compound & space group & functional & calculated width of the largest electronic gap close to EF [eV] & calculated gap between the highest occupied and lowest unoccupied levels [eV] & observed \\
\hline
Y2O3 & R-3c & GGA-PBEsol & 4.404 & 4.404 & Y2O3 (Ia-3): optical gap = 5.61 eV (polycrystal, Tauc analysis of the UV absorption edge) \\